DFT results

Compound, Symmetry, Case, Functional, Remark, Result, measured
Pd12GaBi3, P4/mmm, (001) surface, DFT-r2SCAN, -, surface energy 1.10 J/m2, -
tantalum beryllium boride TaBeB, "P-6m2, hexagonal", (11-22) facet, DFT-r2SCAN, -, work function 4.50 eV, -
Ti10Ge3As3, "P-62m, hexagonal", -, DFT (LDA), -, bulk modulus 150 GPa, -
zinc aluminum sulfide Zn5Al2S8, "I-4m2, tetragonal", -, r²SCAN+rVV10, -, magnetic moment 0.00 μB/atom, -
actinium tin telluride Ac2SnTe, "I41/amd, tetragonal", (100) facet, r²SCAN+rVV10, -, surface energy 0.63 J/m2, -
Ta-Ni compound Ta2Ni5, "Ibam, orthorhombic", "(110) facet, spin polarization neglected", DFT-r2SCAN, -, work function 4.62 eV, -
copper germanium telluride (Cu2GeTe3), "Imm2, orthorhombic", -, r²SCAN+rVV10, -, elongation of the equilibrium shape 1.05; flatness of the equilibrium shape 1.05; share of the equilibrium shape on its main form of face 31 %; mean surface energy of the equilibrium shape 0.49 J/m²; formation energy of a 5 nm particle 0.005 eV per atom; sphericity of the equilibrium shape 0.95, -
Ag2HgSiTe3Se, "Cm, monoclinic", (110) facet, r²SCAN+rVV10, -, surface energy 0.36 J/m2, -
calcium palladium germanide CaPd5Ge2, "Immm, orthorhombic", -, DFT-r2SCAN, -, volume 17.3 Å³/atom, -
Cs2ZrO3, Cmcm, (311) surface, DFT-r2SCAN, -, surface energy 0.44 J/m2, -
orthorhombic holmium ferrite, -, -, r²SCAN+rVV10, 4f levels left out, theoretical band gap 1.65 eV, "optical gap = 2.07 eV (taking the gap as direct, at room temperature, from a Tauc plot of absorbance, on a polycrystal)"
RbSnO(AsO4), Pna21, (100) surface, DFT-r2SCAN, may be polar, surface energy 0.96 J/m2, -
Pd4GeSb, "Pnma, orthorhombic", -, r²SCAN+rVV10, -, shear modulus 22 GPa; Young's modulus 63 GPa, -
hafnium telluride Hf2Te3, "R-3, rhombohedral", chlorine at an interstitial site, r²SCAN+rVV10, -, binding energy of one added Cl atom -0.34 eV; volume that one added Cl atom takes up 32.5 Å³; change of the cell's net moment with one Cl atom added 0.00 μB, -
disilver sulfide (Ag2S), "P212121, orthorhombic", -, r²SCAN+rVV10, -, volume 17.9 Å³/atom, Ag2S (P21/c): volume = 17.97 Å³/atom (diffraction)
LaHfSbO6, "P312, trigonal", -, DFT-r2SCAN, -, volume 14.4 Å³/atom, -